{"compound": "niobium vanadium carbide NbVC₂", "space_group": "I4₁/amd, tetragonal", "system": "treated as non-magnetic", "method": "r2SCAN meta-GGA", "bulk elastic modulus [GPa]": 309}
{"compound": "magnesium nickel oxide MgNiO₂", "space_group": "R3̄m, rhombohedral", "method": "r2SCAN meta-GGA", "bulk elastic modulus [GPa]": 191}
{"compound": "ScHfNi2", "space_group": "Fm-3m", "method": "r2SCAN meta-GGA", "bulk elastic modulus [GPa]": 142}
{"compound": "LiHfIrSn", "space_group": "F-43m", "method": "r2SCAN meta-GGA", "bulk elastic modulus [GPa]": 156}
{"compound": "Ba2CaWO6", "space_group": "Fm-3m", "method": "r2SCAN meta-GGA", "bulk elastic modulus [GPa]": 125}
{"compound": "thallium titanium fluoride Tl₂TiF₆", "space_group": "P3̄m1, trigonal", "method": "r²SCAN+rVV10", "bulk elastic modulus [GPa]": 40}
{"compound": "barium gold phosphide BaAu₂P₄", "space_group": "Fddd, orthorhombic", "method": "r2SCAN meta-GGA", "bulk elastic modulus [GPa]": 45}
{"compound": "cesium silver selenide CsAg₃Se₂", "space_group": "C2/m, monoclinic", "method": "r²SCAN+rVV10", "bulk elastic modulus [GPa]": 36}
{"compound": "RbLiSb₂O₆", "space_group": "P6₃/mcm, hexagonal", "method": "r²SCAN+rVV10", "bulk elastic modulus [GPa]": 60}
{"compound": "gallium fluoride GaF₃", "space_group": "R3̄c, rhombohedral", "method": "r²SCAN+rVV10", "bulk elastic modulus [GPa]": 52, "measured": "bulk modulus 28 GPa (powder, angle-dispersive X-ray diffraction up to 10 GPa)"}
{"compound": "mercury tin selenide Hg₂SnSe₄", "space_group": "I4̄, tetragonal", "method": "r²SCAN+rVV10", "bulk elastic modulus [GPa]": 35}
{"compound": "rubidium sulfide RbS", "space_group": "Pbam, orthorhombic", "method": "r²SCAN+rVV10", "bulk elastic modulus [GPa]": 22}
{"compound": "GdNi2B2", "space_group": "I4/mmm", "method": "r2SCAN meta-GGA", "bulk elastic modulus [GPa]": 136}
{"compound": "P2-type K₂Mg₂TeO₆", "method": "r²SCAN+rVV10", "bulk elastic modulus [GPa]": 87}
{"compound": "tantalum nickel silicide Ta₄NiSi", "space_group": "P4/mcc, tetragonal", "method": "r2SCAN meta-GGA", "bulk elastic modulus [GPa]": 229}
{"compound": "La₂(CN₂)₃", "space_group": "R3̄c, rhombohedral", "method": "r²SCAN+rVV10", "bulk elastic modulus [GPa]": 70}
{"compound": "BaSiF₆", "space_group": "R3̄m, rhombohedral", "method": "DFT (PBE)", "bulk elastic modulus [GPa]": 50}
{"compound": "HfTa2V6", "space_group": "P-3m1", "method": "DFT (PBE)", "bulk elastic modulus [GPa]": 176}
{"compound": "WRh", "space_group": "Pmma", "method": "r2SCAN meta-GGA", "bulk elastic modulus [GPa]": 314}
{"compound": "magnesium rhodium boride MgRh₃B", "space_group": "Pm3̄m, cubic", "method": "r2SCAN meta-GGA", "bulk elastic modulus [GPa]": 195}
{"compound": "Bi9O8Cl11", "space_group": "P-1", "system": "no spin", "method": "r²SCAN+rVV10", "bulk elastic modulus [GPa]": 35}
{"compound": "lutetium silver nitride Lu₃AgN", "space_group": "Pm3̄m, cubic", "method": "r2SCAN meta-GGA", "bulk elastic modulus [GPa]": 102}
{"compound": "yttrium gold silicide YAu₂Si₂", "space_group": "I4/mmm, tetragonal", "system": "treated as non-magnetic", "method": "r2SCAN meta-GGA", "bulk elastic modulus [GPa]": 127}
{"compound": "cesium bismuth oxide CsBiO₂", "space_group": "Pbcm, orthorhombic", "method": "r²SCAN+rVV10", "bulk elastic modulus [GPa]": 18}